First-principles data

[r2SCAN+D4] LiZrCl3 (space group P-6): largest atomic moment = 0.51 μB, magnetisation = 0.00 T, lead of parallel spins over the best other order = -7 meV per magnetic atom
[r2SCAN+U] monoclinic GeWO4 (space group C2/m, #12): largest atomic moment = 0.64 μB, magnetisation = 0.00 T, lead of parallel spins over the best other order = -234.4 meV per magnetic atom
[DFT-r2SCAN] cubic aluminum rhenium nitride Al2ReN4 (space group Fd-3m, #227): largest atomic moment = 0.43 μB, magnetisation = 0.17 T, size of the spin polarisation at Fermi level = 100 %, lead of parallel spins over the best other order = 29.9 meV per magnetic atom
[DFT-r2SCAN] orthorhombic niobium vanadium sulfide Nb5V4S (space group Amm2, #38): largest atomic moment = 1.43 μB, magnetisation = 0.00 T, size of the spin polarisation at Fermi level = 0.0 %, lead of parallel spins over the best other order = -44 meV per magnetic atom
[r2SCAN+rVV10] rhombohedral MnPSe3 (space group R-3, #148): largest atomic moment = 4.38 μB, magnetisation = 0.00 T, lead of parallel spins over the best other order = -45 meV per magnetic atom [experiment: ordered moment 4.666 μB (layered rhombohedral, powder, for Mn, 15 K, neutron magnetic PDF)]
[r2SCAN+rVV10] hexagonal ZrCoSn intermetallic (space group P-62m, #189): largest atomic moment = 1.31 μB, magnetisation = 0.00 T, size of the spin polarisation at Fermi level = 0.0 %, lead of parallel spins over the best other order = -88 meV per magnetic atom
[DFT-r2SCAN] trigonal calcium manganese zinc arsenide CaMnZnAs2 (space group P3m1, #156): largest atomic moment = 4.06 μB, magnetisation = 0.00 T, lead of parallel spins over the best other order = -148 meV per magnetic atom
[DFT-r2SCAN] MnRhAl2 (space group P4/mmm): largest atomic moment = 2.89 μB, magnetisation = 0.56 T, size of the spin polarisation at Fermi level = 14 %, lead of parallel spins over the best other order = 25 meV per magnetic atom